Calculated properties

When tetragonal BeCdTe4Zn2 (I-42m) is calculated with hybrid DFT (HSE06), the calculated least direct gap is 2.52 eV.

We ran hybrid DFT (HSE06) on tetragonal KN2Nb (P4_12_12) and found that its calculated least direct gap is 2.67 eV.

When monoclinic silicon diselenide (P2/c) is calculated with hybrid DFT (HSE06), the calculated least direct gap is 3.05 eV and the calculated band gap with spin-orbit coupling is 2.77 eV. Measurements on SiSe2 (phase not stated) find a band gap of 2.4 eV.

We ran r2SCAN+rVV10 on monoclinic O6Sn5 (P2_1/c) and found that its calculated least direct gap is 1.85 eV.

We ran hybrid DFT (HSE06) on tetragonal Ga2MgN4Si (I-42m) and found that its calculated least direct gap is 4.37 eV and its calculated band gap with spin-orbit coupling is 4.18 eV.

We ran hybrid DFT (HSE06) on cubic Mn7O8 (Fm-3m) and found that its calculated least direct gap is 2.51 eV, its density is 5.05 g/cm³ and its energy above competing phases is 70 meV/atom.

When monoclinic MgO6Zn5 (C2/m) is calculated with hybrid DFT (HSE06), the calculated least direct gap is 3.25 eV.

When wolframite-type magnesium molybdate (P2/c) is calculated with hybrid DFT (HSE06), the calculated least direct gap is 3.95 eV. Measurements on MgMoO4 (C2/m) find a band gap of 4.97 eV (single crystal, optical absorption edge).

When trigonal O6PbTeZn (P321) is calculated with hybrid DFT (HSE06), the calculated least direct gap is 1.47 eV.

When orthorhombic Ca2N3P (Cmce) is calculated with DFT (r2SCAN), the calculated least direct gap is 3.12 eV.

We ran r2SCANh on triclinic Cu16Sb2Se23Si7 (P1) and found that its calculated least direct gap is 1.17 eV, its calculated band gap with spin-orbit coupling is 1.04 eV, its density is 5.35 g/cm³ and its energy above competing phases is 34 meV/atom.

We ran DFT (r2SCAN) on orthorhombic HoNaSe4Sn2 (Pbam) (remark: 4f levels left out) and found that its calculated least direct gap is 0.45 eV and its calculated band gap with spin-orbit coupling is 0.35 eV.